Computed values

crystal  space group  system  functional  remark  calculated smallest direct gap [eV]  experiment
defect chalcopyrite HgGa2Te4  I-4  -  AM05  -  0.760  -
Cs2HfF6  P-3m1  -  DFT (LDA)  -  7.495  -
PbHgS2  R-3m  -  r2SCAN+rVV10  -  1.089  -
ScCuOSe  Pmm2  -  PBE0  doubtful: the step to a band edge, which was taken from another method's bands, may not hold here  1.898  -
MoSSe  -  sheet, biaxial in-plane strain ε = -1%  GLLB-SC  -  2.512  -
Ge8SSe3Te4  Pm  +0.8% uniaxial strain along [010]  rev-vdW-DF2  -  0.422  -
ZnTe  -  -  hybrid DFT (HSE06)  -  1.736  band gap = 2.26 eV (298 K)
Bi2O2Se  I4/mmm  +1.5% axial strain in the [001] direction  GW (G0W0@PBE)  -  1.863  -
Sc3AlN4  Cm  -  DFT (r2SCAN)  -  2.305  -
LiH  Fm-3m  +3% uniaxial strain along [110]  DFT-PBE  -  2.951  -
BaI2  Pnma  -  HSE06@PBE  -  4.112  -
ordered GaTe0.25Se0.75  P3m1  -  r2SCAN+D3(BJ)  -  0.865  -
inverse spinel Mg2SnO4  Imma  +4.5% shear, axes [010] and [001]  HSE06@PBE  -  4.127  -
KLaSTe  R3m  -  DFT-PBE  -  2.217  -
MgF2  Pa-3  -  AM05  -  6.755  MgF2 (P42/mnm): band gap = 12.4 eV (reflectance)
NaH6SeO6F  R3  -  DFT (r2SCAN)  -  3.974  -